AsCl₆Fr₂Rb (space group Fm-3m) was studied in r²SCAN+rVV10, where its Fr-site Vzz equals 0.00 ×10²¹ V/m², its Rb-site Vzz equals 0.00 ×10²¹ V/m², its As-site Vzz equals 0.00 ×10²¹ V/m², its Cl-site Vzz equals 12.1 ×10²¹ V/m², its asymmetry parameter η of the Cl EFG tensor equals 0.00 and its absolute value of eQV_zz/h at the chlorine nucleus equals 23.9 MHz.
CaFeGaO₄ (space group Cmcm) was studied in r²SCAN+U, where its E(VB) − E(VB−1) in the spin channel of the valence-band maximum equals 0.01 eV.
Au₂ScZn (space group Fm-3m) was studied in r2SCAN meta-GGA, where its Fermi-level DOS including spin-orbit effects equals 0.43 per eV per atom.
As measured, CuRh2Sn (Fm-3m) has a volume of 14.51 Å³/atom (diffraction). Within r2SCAN meta-GGA, CuRh₂Sn (space group P4/mmm) is found to have an atomic volume of 14.7 A^3/atom.